When HfSiO4 (I41/amd) is calculated with DFT-r2SCAN, the static k value is 12. Measurements on it find a static permittivity of 9.71 (powder, LCR meter at 1 MHz).

When Li$_3$Al$_3$O$_2$(CN$_2$)$_4$ (P-3m1, No. 164) is calculated with DFT-r2SCAN, the static k value is 11.

When NaC$_4$N$_3$ (R-3c, No. 167) is calculated with DFT-r2SCAN, the static k value is 4.

When NiC4N3 (Fmmm) is calculated with r²SCAN+rVV10, the static k value is 6.

When Cs2NaMoF6 (Fm-3m) is calculated with PBE+U, the static k value is 7.

We ran DFT-r2SCAN on Ca$_2$Zr$_3$O$_8$ (Pm, No. 6) and found that its static k value is 31.

We ran r²SCAN+rVV10 on CsAg$_3$TiS$_4$ (P-43m, No. 215) and found that its static k value is 6.

We ran r²SCAN+rVV10 on orthorhombic RbK2AuSi4 (Pmmn) and found that its static k value is 12.

When RbNa$_2$As (Fm-3m, No. 225) is calculated with DFT-r2SCAN, the static k value is 17.

When KCoIO$_6$ (P312, No. 149) is calculated with PBE+U, the static k value is 10.